Within r2SCAN+rVV10, SrFe2As2 (I4/mmm) (remark: without LO-TO splitting) is found to have a top optical phonon of 262 cm-1. In the lab, it shows a highest zone-centre phonon of 264 cm⁻¹ (tetragonal ThCr2Si2 type, 300 K, polarized Raman scattering).

monoclinic AuSe (C2/m, #12) was studied in OFR2, where its volume equals 23.5 Å³/atom. In experiments on it, the volume is 23.02 Å³/atom (diffraction).

monoclinic In2Na2GeSe6 (Cc, #9) was studied in vdW-DF3-opt2, where its volume equals 28.6 Å³/atom. Experimentally, In2Na2GeSe6 (Cc) has a volume of 28.33 Å³/atom (293 K, diffraction).

tetragonal Tl6SI4 (P4/mnc, #128) was studied in PBEsol, where its energy of formation equals -0.52 eV/atom. When it is measured, the formation enthalpy is -595 kJ/mol (at 298 K, by electromotive force measurements).

AlTa2C MAX phase (P63/mmc, #194) was studied in rVV10 (remark: the same as without the splitting, since it is a metal in rVV10), where its highest phonon at Γ with LO-TO splitting equals 641 cm⁻¹.

tetragonal InNaTe2 (I4/mcm, #140) was studied in HSE06, where its lattice constant a equals 8.352 Å and its lattice constant c equals 7.217 Å. Experimentally, it has a = 8.33, c = 7.27 Å.

Within vdW-DF2, FeO (Fm-3m) (remark: in its own antiferromagnetic order) is found to have a net moment of 0.00 μB/atom.

Within PBEsol+U, on the crystal relaxed again in that, with a U of 3.5 eV on Fe, CuFeS2 (I-42d) (remark: the highest polar mode's) is found to have a TO phonon at Γ of 352 cm⁻¹.

Within HSE06, Ba6BiB3S12 (P21/c) is found to have a volume of 26.1 Å³/atom. When it is measured, the volume is 25.68 Å³/atom (293 K, diffraction).

Within vdW-DF-cx, NZP-type RbTi2P3O12 is found to have an energy of formation of -2.64 eV/atom.

Within LDA, MoSi2-type Al2Os is found to have a lattice constant a of 3.134 Å and a lattice constant c of 8.234 Å. As measured, it has a = 3.162, c = 8.302 Å (MoSi2 type).

rock-salt HfN (Fm-3m) was studied in LDA, where its bulk modulus equals 304 GPa. Measurements on HfN (Fm-3m) find a bulk modulus of 306 GPa (rock salt, from single-crystal elastic constants).

karrooite (Ti2MgO5) (Cmcm, #63) was studied in r²SCAN, where its lattice constant b equals 9.715 Å and its lattice constant c equals 10.005 Å. In experiments on it, a = 3.745, b = 9.728, c = 9.99 Å (diffraction, on the paper's own axes).

alpha-CeC2 was studied in r²SCAN, where its volume equals 15.7 Å³/atom. Experiment gives it a volume of 16.21 Å³/atom (diffraction).

Sr2PbO4-type SnCd2O4 was studied in HSE06+D3, where its lattice constant a equals 5.536 Å, its lattice constant b equals 9.849 Å and its lattice constant c equals 3.170 Å. Experiment gives SnCd2O4 (Pbam) a = 5.546, b = 9.888, c = 3.193 Å (diffraction, on the paper's own axes).

FeGdO3 perovskite was studied in RPBE, where its volume equals 12.1 Å³/atom. In the lab, it shows a volume of 11.50 Å³/atom (diffraction).